Simulation summary

Formula  Space group  Case  experimental value  Theory  Remark  Result
Pb₆STe₆Zn  R3m  -  -  HSE06 hybrid DFT  doubtful: the cells may differ in a second way, such as a distortion that only some of them made, so their differences needn't come from the stated change  calculated direct band gap 1.110 eV
barium iridium fluoride (BaIrF₆)  R-3m  -  -  AM05+SOC  -  calculated direct band gap 0.406 eV
C₆PbSi₅  P31m  -  -  PBEsol+D3  -  calculated direct band gap 2.477 eV
gallium chloride (GaCl)  Cmcm  +1.6% uniaxial strain along [001]  -  B1WC  -  calculated direct band gap 0.988 eV
MgZn2As2  P-3m1  -  -  HLE17  -  calculated direct band gap 1.209 eV
calcium lanthanum tantalum oxide (Ca₂LaTaO₆)  R-3  -  -  r2SCAN meta-GGA  -  calculated direct band gap 4.542 eV
S₂Se₄Zr₃  P3m1  -  -  HSE06+D3(BJ)  -  calculated direct band gap 1.716 eV
Al₃P₂Sb  P3m1  -2.4% uniaxial strain along [11-20]  -  mBEEF  -  calculated direct band gap 1.199 eV
S₃SeSnTi  C2/m  -  -  mBEEF  doubtful: the gap is so narrow that the bands may be crossed or inverted  calculated direct band gap 0.115 eV
ordered Sn₀.₂₅Ge₀.₇₅O  P1  +1.5% biaxial strain in the (001) plane  -  HSE06 hybrid DFT  -  calculated direct band gap 2.489 eV
CdCu₂Se₃SnTe  Cm  -  -  HSE06 hybrid DFT  -  calculated direct band gap 0.677 eV; harmonic mean of the directional hole effective masses 0.228 m_e
CN  Pnnm  +2.4% biaxial strain in the (010) plane  -  WC  doubtful: the cell may not be fully relaxed  calculated direct band gap 4.001 eV
LiNbO3-type LiO₃Ta  -  -  smallest direct gap = 4.9 eV (298 K)  r2SCANh  -  calculated direct band gap 5.193 eV
α-Bi₂Se₃  -  -4.5% uniaxial strain along [0001]  unstrained Bi2Se3 (rhombohedral, R-3m): band gap = 0.3 eV (single crystal)  HSEsol  -  calculated direct band gap 0.467 eV
O₃Sb₂  P2₁/c  -  O3Sb2 (orthorhombic, Pccn): optical gap = 3.3 eV  rVV10  -  calculated direct band gap 2.509 eV
barium zinc oxide (BaZn₂O₃)  Immm  -  -  HSE06 hybrid DFT  -  calculated direct band gap 3.677 eV
N₄SiSnZn₂  I-4  -  -  HSE06 hybrid DFT  -  calculated direct band gap 2.894 eV
Li₃SSe₃Ta  R3m  -  -  DD-r2SCANH  -  calculated direct band gap 5.290 eV
BeGe₂N₄Zn  I-4  at 4.5 GPa  -  HISS+SOC  -  calculated direct band gap 4.866 eV
potassium thorium copper sulfide (K₂ThCu₂S₄)  C2/m  +1.5% biaxial strain in the (100) plane, other dimensions held  unstrained K2ThCu2S4 (C2/m): band gap = 2.17 eV (optical measurement)  HSE06 hybrid DFT  -  calculated direct band gap 2.087 eV
ordered W₀.₂₅Mo₀.₇₅S₂  P-6m2  -  -  HSE06+D3(BJ)  -  calculated direct band gap 2.119 eV
BIn₂P₃  I-4m2  -  -  DFT (PBEsol)  -  calculated direct band gap 0.273 eV
scandium gallium aluminum nitride (ScGaAl₃N₅)  Imm2  -  -  HSE06 hybrid DFT  -  calculated direct band gap 3.758 eV
FScSe  C2/m  -  -  DD-RSH-CAM  -  calculated direct band gap 3.114 eV
zirconium molybdenum oxide (ZrMo₂O₈)  C2/c  -2% uniaxial strain along [100]  -  HISS  -  calculated direct band gap 5.143 eV
S₃Se₅  P1  -  -  HSE06+D3  -  calculated direct band gap 2.556 eV
ordered Rb₂Te₀.₅Se₀.₅  P4/mmm  -  -  PBEsol+D3(BJ)-ATM  -  calculated direct band gap 1.912 eV
Al₂As₃Ga₂Sb  Fmm2  -  -  HSE06 hybrid DFT  -  calculated direct band gap 1.466 eV
Cd₃Se₄TeZn₂  Cm  at 6 GPa  -  HSE06 hybrid DFT  -  calculated direct band gap 1.788 eV
Sr2CaSe3  P-3m1  -  -  evGW0@r2SCAN  -  calculated direct band gap 4.805 eV
magnesium zinc oxide (Mg₂ZnO₃)  C2/m  -  -  r2SCAN meta-GGA  -  calculated direct band gap 4.218 eV
SrTiN2  P4/nmm  -  band gap = 1.63 eV (polycrystal, optical absorption edge)  HSEsol  -  calculated direct band gap 1.869 eV